According to PET-MAD-S 1.6 (machine-learned potential), Sn8GaAlIn2P4 (space group P-6m2) has a G_H of 13.56 GPa, a Young's modulus E in the Hill approximation of 37.27 GPa, a C11 of 70.59 GPa, a C12 of 41.98 GPa, a C13 of 36.77 GPa and a C33 of 73.74 GPa.
According to PBEsol, Ba2ZrPbO6 (space group Fm-3m) has a G_H of 79.86 GPa, a Young's modulus E in the Hill approximation of 201.7 GPa, a C11 of 263.3 GPa, a C12 of 80.68 GPa and a C44 of 73.03 GPa.
According to PET-OMAD-S (machine-learned potential), Ti3CN2 (space group Immm) has a G_H of 185.1 GPa, a Young's modulus E in the Hill approximation of 453.3 GPa, a Poisson's ratio (Hill) of 0.224, a longitudinal wave speed c_L in a polycrystal of 9.848 km s⁻¹, a transverse sound velocity v_t of the polycrystalline aggregate of 5.871 km s⁻¹ and an elastic Debye temperature θ_D of 914.8 K.
At the PET-OMat-S (machine-learned potential) level, Si3C2Sn (space group P1) shows a G_H of 83.59 GPa and a Young's modulus E in the Hill approximation of 203.7 GPa.
At the PET-MAD-S 1.6 (machine-learned potential) level, NbMoV8Si6 (space group I-42m) shows a G_H of 112.6 GPa, a Young's modulus E in the Hill approximation of 281.2 GPa, a highest zone-center phonon frequency of the computed cell of 500.8 1/cm, an energy relative to the composition-weighted average of NbV4Si3 and MoV4Si3 in their I4/mcm forms of -4.518 meV atom⁻¹, a Poisson's ratio (Hill) of 0.248 and a longitudinal wave speed c_L in a polycrystal of 7.552 km s⁻¹.
At the SevenNet-l3i5 (machine-learned potential) level, SnSiO4 (space group Cmmm) shows a G_H of 121.9 GPa and a Young's modulus E in the Hill approximation of 307.9 GPa.
According to PET-MAD-S 1.6 (machine-learned potential), WMoSi4 (space group C2/m) has a G_H of 176.1 GPa and a Young's modulus E in the Hill approximation of 406.6 GPa.
According to PET-OMat-S (machine-learned potential), AlCu (space group P4/mmm) has a G_H of 38.85 GPa, a Young's modulus E in the Hill approximation of 104.4 GPa, a Poisson's ratio (Hill) of 0.344, a longitudinal wave speed c_L in a polycrystal of 5.384 km s⁻¹, a transverse sound velocity v_t of the polycrystalline aggregate of 2.626 km s⁻¹ and an elastic Debye temperature θ_D of 370.3 K. In the lab, AlCu (C2/m) shows a Young's modulus of 155 GPa.
According to PET-OMAD-S (machine-learned potential), Zr5C2N3 (space group R-3m) has a G_H of 147.1 GPa, a Young's modulus E in the Hill approximation of 363.8 GPa, a C11 of 418.2 GPa, a C12 of 125.8 GPa, a C13 of 149.2 GPa and a C33 of 388.5 GPa.
According to EAM (force field), L12 Au3Pt has a G_H of 31.37 GPa, a Young's modulus E in the Hill approximation of 89.03 GPa, a ΔH_mix from the Fm-3m end members Pt and Au of 150.5 meV atom⁻¹, a Poisson's ratio (Hill) of 0.419, a longitudinal wave speed c_L in a polycrystal of 3.367 km s⁻¹ and a transverse sound velocity v_t of the polycrystalline aggregate of 1.257 km s⁻¹.
According to PET-OMat-S+D3(BJ) (machine-learned potential), InGa2Al3P6 (indium gallium aluminum phosphide) (space group Cm) has a G_H of 44.26 GPa, a Young's modulus E in the Hill approximation of 112.4 GPa, a highest zone-center phonon frequency of the computed cell of 439.0 1/cm and an energy relative to the composition-weighted average of GaAlP2 and InAlP2 in their R3m forms of -2.572 meV atom⁻¹.
According to PBEsol, Ag3Ca3AsP2 (space group P-6) (remark: doubtful) has a G_H of 45.49 GPa, a Young's modulus E in the Hill approximation of 113.5 GPa, a Poisson's ratio (Hill) of 0.248, a longitudinal wave speed c_L in a polycrystal of 4.987 km s⁻¹, a transverse sound velocity v_t of the polycrystalline aggregate of 2.887 km s⁻¹ and an elastic Debye temperature θ_D of 353.6 K.
According to PBE, MgZnO2 (space group Pmc21) has a G_H of 44.34 GPa and a Young's modulus E in the Hill approximation of 118.7 GPa.
At the MACE-MPA-0 (machine-learned potential) level, ZrTi3VN5 (zirconium titanium vanadium nitride) (space group I4mm) shows a G_H of 128.4 GPa, a Young's modulus E in the Hill approximation of 328.6 GPa, a C11 of 436.8 GPa, a C12 of 196.6 GPa, a C13 of 139.4 GPa and a C33 of 415.0 GPa.
At the MACE-MPA-0+D3(BJ) (machine-learned potential) level, In2CdSe3S (space group P1) shows a G_H of 14.71 GPa, a Young's modulus E in the Hill approximation of 38.48 GPa, a highest zone-center phonon frequency of the computed cell of 288.2 1/cm, an energy relative to the composition-weighted average of CdIn2Se4 and CdIn2S4 in their I-4 forms of 4.168 meV atom⁻¹, a Poisson's ratio (Hill) of 0.308 and a longitudinal wave speed c_L in a polycrystal of 3.199 km s⁻¹.
According to SevenNet-0+D3(BJ) (machine-learned potential), ScIn3O6 (space group R3) has a G_H of 57.00 GPa, a Young's modulus E in the Hill approximation of 152.9 GPa, a C11 of 260.9 GPa, a C12 of 146.1 GPa, a C13 of 114.9 GPa and a C33 of 197.4 GPa.
According to SevenNet-0 (machine-learned potential), Hf4Ni4PbSi3 (hafnium nickel lead silicide) (space group P-43m) has a G_H of 41.71 GPa, a Young's modulus E in the Hill approximation of 114.9 GPa, a highest zone-center phonon frequency of the computed cell of 276.5 1/cm and an energy relative to the composition-weighted average of HfNiSi and HfNiPb in their F-43m forms of 25.89 meV atom⁻¹.
According to MACE-MPA-0 (machine-learned potential), Al3InSb3N (space group R3m) has a G_H of 16.93 GPa, a Young's modulus E in the Hill approximation of 46.64 GPa, a highest zone-center phonon frequency of the computed cell of 493.6 1/cm and an energy relative to the composition-weighted average of In4Sb3N and Al4Sb3N in their P-43m forms of -2.077 meV atom⁻¹.
According to PET-OMat-S (machine-learned potential), the Fe-Co-Al compound Fe2Co3Al (space group P4/mmm) has a G_H of 89.12 GPa, a Young's modulus E in the Hill approximation of 227.7 GPa, a C11 of 236.4 GPa, a C12 of 134.7 GPa, a C13 of 138.5 GPa and a C33 of 238.2 GPa.
According to MACE-MPA-0 (machine-learned potential), AlScGa4In2O12 (space group P1) has a G_H of 47.11 GPa, a Young's modulus E in the Hill approximation of 126.1 GPa, a highest zone-center phonon frequency of the computed cell of 715.0 1/cm and an energy relative to the composition-weighted average of InGa2AlO6 and InGa2ScO6 in their Cm forms of 6.253 meV atom⁻¹.
According to rev-vdW-DF2, AsP3 (space group R-3m) (remark: doubtful: differences from other cells or methods may come from unequal k-meshes, smearings or other settings) has a G_H of 39.43 GPa, a Young's modulus E in the Hill approximation of 94.67 GPa, a C11 of 141.9 GPa, a C12 of 48.02 GPa, a C13 of 33.81 GPa and a C33 of 44.79 GPa.
At the PBE+D4 level, gallium antimonide-I shows a G_H of 28.32 GPa, a C44 of 36.06 GPa and a transverse sound velocity v_t of the polycrystalline aggregate of 2.253 km s⁻¹. As measured, it has a shear modulus of 34 GPa (polycrystal, 298 K), a C44 of 43.3 GPa (zincblende, single crystal) and a transverse speed of sound of 2.52 km/s.
At the PET-OMat-S (machine-learned potential) level, ScTaC2 (scandium tantalum carbide) (space group R-3m) shows a G_H of 172.0 GPa, a Young's modulus E in the Hill approximation of 413.3 GPa, a C11 of 471.2 GPa, a C12 of 113.7 GPa, a C13 of 120.6 GPa and a C33 of 426.8 GPa.
At the MACE-MPA-0 (machine-learned potential) level, Na3AuO (space group Pm-3m) shows a G_H of 21.08 GPa, a Young's modulus E in the Hill approximation of 52.55 GPa, a C11 of 63.70 GPa, a C12 of 20.00 GPa, a C44 of 20.58 GPa and a highest zone-center phonon frequency of the computed cell of 296.9 1/cm.
According to PET-MAD-S 1.6+D3(BJ) (machine-learned potential), YGaAlN3 (yttrium gallium aluminum nitride) (space group Cc) has a G_H of 75.36 GPa and a Young's modulus E in the Hill approximation of 197.3 GPa.
According to MACE-MPA-0 (machine-learned potential), SnSiSe4 (space group P21/c) has a G_H of 15.88 GPa, a Young's modulus E in the Hill approximation of 42.13 GPa, a highest zone-center phonon frequency of the computed cell of 301.9 1/cm, a Poisson's ratio (Hill) of 0.326, a longitudinal wave speed c_L in a polycrystal of 3.439 km s⁻¹ and a transverse sound velocity v_t of the polycrystalline aggregate of 1.746 km s⁻¹.
At the SevenNet-0 (machine-learned potential) level, Mg6As2BiSb (space group Fmm2) shows a G_H of 17.21 GPa, a Young's modulus E in the Hill approximation of 45.08 GPa, a highest zone-center phonon frequency of the computed cell of 267.5 1/cm and an energy relative to the composition-weighted average of Mg3AsSb and Mg3AsBi in their Pmm2 forms of 1.610 meV atom⁻¹.
According to MACE-MPA-0 (machine-learned potential), the Ni-In-Bi compound Ni3In2Bi2 (space group C2/m) has a G_H of 26.57 GPa, a Young's modulus E in the Hill approximation of 69.77 GPa, a Poisson's ratio (Hill) of 0.313, a longitudinal wave speed c_L in a polycrystal of 3.148 km s⁻¹, a transverse sound velocity v_t of the polycrystalline aggregate of 1.642 km s⁻¹ and an elastic Debye temperature θ_D of 202.1 K.
According to Stillinger-Weber (force field), Hg4Cd4Se4Te3S (space group Imm2) has a G_H of 21.41 GPa, a Young's modulus E in the Hill approximation of 56.10 GPa, a highest zone-center phonon frequency of the computed cell of 324.2 1/cm and an energy relative to the composition-weighted average of HgCdSeTe and HgCdSeS in their Pmm2 forms of 9.713 meV atom⁻¹.
According to PET-OMat-S+D3(BJ) (machine-learned potential), InAl2AsSb2 (space group Cm) has a G_H of 26.49 GPa, a Young's modulus E in the Hill approximation of 68.37 GPa, a Poisson's ratio (Hill) of 0.290, a Vickers hardness (empirical model) of 4.000 GPa, a longitudinal wave speed c_L in a polycrystal of 4.359 km s⁻¹ and a transverse sound velocity v_t of the polycrystalline aggregate of 2.370 km s⁻¹.
According to PET-MAD-S 1.6 (machine-learned potential), the Pt-Zn-Sn compound PtZnSn2 (space group P-3m1) has a G_H of 26.13 GPa, a Young's modulus E in the Hill approximation of 70.10 GPa, a C11 of 100.0 GPa, a C12 of 62.94 GPa, a C13 of 44.00 GPa and a C33 of 167.8 GPa.
At the MACE-MPA-0 (machine-learned potential) level, HfTiTa2O8 (hafnium titanium tantalum oxide) (space group I4/mmm) shows a G_H of 74.00 GPa, a Young's modulus E in the Hill approximation of 202.8 GPa and a highest zone-center phonon frequency of the computed cell of 664.7 1/cm.